DFT results

We ran GGA-PBE on rhombohedral CGeSi₂(11-20) in #160 (3.6 Å thick film) and found that its E_vac − E_VBM is 5.01 eV.
We ran HSE06@PBE on trigonal AgBr₂K(10-10) in #164 (11.0 Å thick film) and found that its E_vac − E_VBM is 6.41 eV.
We ran HSE06@PBE on trigonal CdMgSe₂(11-20) in #156 (4.3 Å thick film) and found that its E_vac − E_VBM is 6.80 eV.
When the (110) surface of Ge2N2O in Imm2 (5.9 Å film) is calculated with PBEsol+D3, the E_vac − E_VBM is 6.35 eV.
We ran RPBE on rhombohedral GaInTe₂(11-20) in #166 (4.2 Å thick film) and found that its E_vac − E_VBM is 5.09 eV.
When orthorhombic O₄SnTi(100) in #31 (9.2 Å thick film) is calculated with GGA-PBEsol, the E_vac − E_VBM is 6.39 eV.
We ran optB88-vdW on the (110) surface of NaS2 in I-42d (3.4 Å film) and found that its E_vac − E_VBM is 5.14 eV.
We ran LDA on rhombohedral AlO₄ScZn(11-20) in #160 (4.8 Å thick film) and found that its E_vac − E_VBM is 6.01 eV.
When a sheet of orthorhombic GeS in Pnma (4 layers) is calculated with LDA, the E_vac − E_VBM is 5.09 eV. Experimentally, GeS (orthorhombic (GeS-type, Pnma)) has an ionisation energy of 5.7 eV (photoemission).
We ran r2SCAN+D3(BJ) on a sheet of SnO2 in P63mc (1 layer) and found that its E_vac − E_VBM is 8.74 eV. Experimentally, SnO2 (rutile, P42/mnm) has an ionisation energy of 8.5 eV.
When zinc blende SeZn(110) in #216 (10.0 Å thick film) is calculated with GGA-PBEsol, the E_vac − E_VBM is 5.64 eV. Experimentally, it has an ionisation energy of 6.82 eV ((110) face, photothreshold).
When tetragonal HINaRb(110) in #99 (9.2 Å thick film) is calculated with HSE06@PBE, the E_vac − E_VBM is 5.31 eV.
We ran GGA-PBEsol on tetragonal O₃W(100) in #130 (5.3 Å thick film) and found that its E_vac − E_VBM is 8.41 eV.
We ran LDA on orthorhombic Ga₂SSe(100) in #31 (7.5 Å thick film) and found that its E_vac − E_VBM is 5.83 eV.
We ran PBE+D3(BJ) on a 2D form of trigonal PtS₂ in #164 (2 ML) and found that its E_vac − E_VBM is 5.52 eV.
When the (010) surface of Si2N2O in Cmc21 (5.5 Å film) is calculated with r²SCAN, the E_vac − E_VBM is 6.57 eV.